Experiment gives PbSe (Fm-3m) a formation enthalpy of -102.9 kJ/mol, or -0.5332 eV/atom (298 K). We ran AM05 on clausthalite (lead(II) selenide) and found that its E_form is -0.53 eV atom⁻¹. When Al2Li3 (R-3m) is calculated with LDA, the E_form is -0.22 eV atom⁻¹. Experiment gives ZnCo2O4 (spinel, Fd-3m) a highest zone-centre phonon of 686.31 cm⁻¹ (A1g, Raman-active modes only, cation-disordered electrodeposited film). When spinel zinc cobaltite is calculated with MS2 (remark: without LO-TO splitting), the highest Γ-point phonon frequency is 727 cm-1. We ran HSE06+D3 on Ni3V2O8 (Cmce) (remark: D3 may have made this false) and found that its elastic stiffness c33 is 253 GPa, its elastic stiffness c44 is 66.4 GPa and its elastic stiffness c66 is 72.3 GPa. We ran r²SCAN+rVV10 on CaC2-type potassium dioxide and found that its spin moment at the O site is 0.33 μB. When palmierite-type barium orthovanadate is calculated with r²SCAN+rVV10, the highest zone-center phonon frequency with LO-TO splitting is 938 cm-1. When erbium orthovanadate (ErVO4) (I41/amd) is calculated with BLYP, the E_form is -3.21 eV atom⁻¹. In experiments on La2O3 (P-3m1), a = 3.938, c = 6.128 Å (hexagonal A-type). We ran PBEsol on A-type lanthana and found that its a is 3.906 Å and its c lattice constant is 6.040 Å. As measured, MnSn2 (I4/mcm) has a formation enthalpy of -27.4 kJ/mol (tetragonal, 298 K). We ran MS2 on MnSn2 (I4/mcm) and found that its E_form is -0.05 eV atom⁻¹. Experiment gives V2O3 (R-3c) a C33 of 336 GPa (high-temperature metallic phase, 273 K) and a C44 of 80 GPa (trigonal, single crystal, 293 K, ultrasonic). When corundum-type vanadium(III) oxide (R-3c) is calculated with PBEsol, the elastic stiffness c33 is 433 GPa, the elastic stiffness c44 is 166 GPa and the elastic stiffness c66 is 102 GPa. As measured, VCu2RbS4 (Ama2) has a volume of 22.71 Å³/atom (293 K, diffraction). When VCu2RbS4 (Ama2) is calculated with MS2, the volume is 22.9 Å^3/atom. We ran r²SCAN+D3 on cubic europium difluoride (remark: without LO-TO splitting) and found that its highest Γ-point phonon frequency is 292 cm-1. When α-copper(I) azide is calculated with PBE+D3, the volume is 12.9 Å^3/atom. In the lab, BaB6 (Pm-3m) shows a Young's modulus of 385 GPa (298 K). When barium hexaboride (BaB6) (Pm-3m) is calculated with rVV10, the isotropic modulus of rigidity is 132 GPa, the E_iso is 304 GPa, the Poisson's ratio of a randomly oriented polycrystal is 0.155, the elastic stiffness c11 is 379 GPa, the elastic stiffness c12 is 30.3 GPa and the elastic stiffness c13 is 30.3 GPa. In experiments on Bi2Mo3O12 (P21/c), the band gap is 2.88 eV. We ran PBE0 on dibismuth trimolybdenum dodecaoxide (Bi2Mo3O12) (P21/c) (single point on the r2SCAN geometry) and found that its calculated direct band gap is 4.43 eV. When AgGaSe2 (I-42d) is measured, the C11 is 80.1 GPa (inelastic neutron scattering), the C12 is 51.6 GPa (inelastic neutron scattering) and the C13 is 52.6 GPa (inelastic neutron scattering). When chalcopyrite AGSe is calculated with r²SCAN+D4, the isotropic modulus of rigidity is 16.1 GPa, the E_iso is 44.4 GPa, the Poisson's ratio of a randomly oriented polycrystal is 0.376, the elastic stiffness c11 is 78.7 GPa, the elastic stiffness c12 is 52.1 GPa and the elastic stiffness c13 is 52.2 GPa. In experiments on AlTa4C3 (P63/mmc), the bulk modulus is 261 GPa (high-pressure X-ray diffraction). When AlTa4C3 MAX phase is calculated with LDA, the bulk modulus B is 259 GPa. We ran PBE0 on Fe4O5 (Cmcm) and found that its spin moment at the Fe site is 3.90 μB and its spin moment at the O site is 0.19 μB. Experiment gives LaNiC2 (Amm2) a = 3.956, b = 4.563, c = 6.204 Å (on the paper's own axes). We ran HSE06+D3 on lanthanum nickel carbide (LaNiC2) (Amm2) and found that its a is 3.896 Å, its lattice parameter b is 4.494 Å and its c lattice constant is 6.077 Å. As measured, In2Au (Fm-3m) has a Debye temperature of 187 K (CaF2 type, calorimetric, extrapolated to 0 K). We ran LAK on In2Au (Fm-3m) and found that its longitudinal acoustic velocity (vL) is 2.67 km s⁻¹, its shear-wave speed is 1.41 km s⁻¹ and its Debye temperature TD is 159 K. We ran rVV10 on Lu5Si3 (P63/mcm) and found that its E_form is -0.62 eV atom⁻¹. When CoSe2 (Pa-3) is measured, the volume is 16.76 Å³/atom (diffraction). We ran BEEF-vdW on cubic cobalt diselenide and found that its volume is 17.3 Å^3/atom. In experiments on InN (P63mc), the formation enthalpy is -0.104 eV/atom (298 K). When indium(III) nitride (InN) is calculated with LDA, the E_form is -0.15 eV atom⁻¹. Experiment gives ZnEu2Ge2OS6 (P-421m) a = 9.397, c = 6.159 Å (powder XRD). We ran r2SCAN on ZnEu2Ge2OS6 (P-421m) and found that its a is 9.366 Å.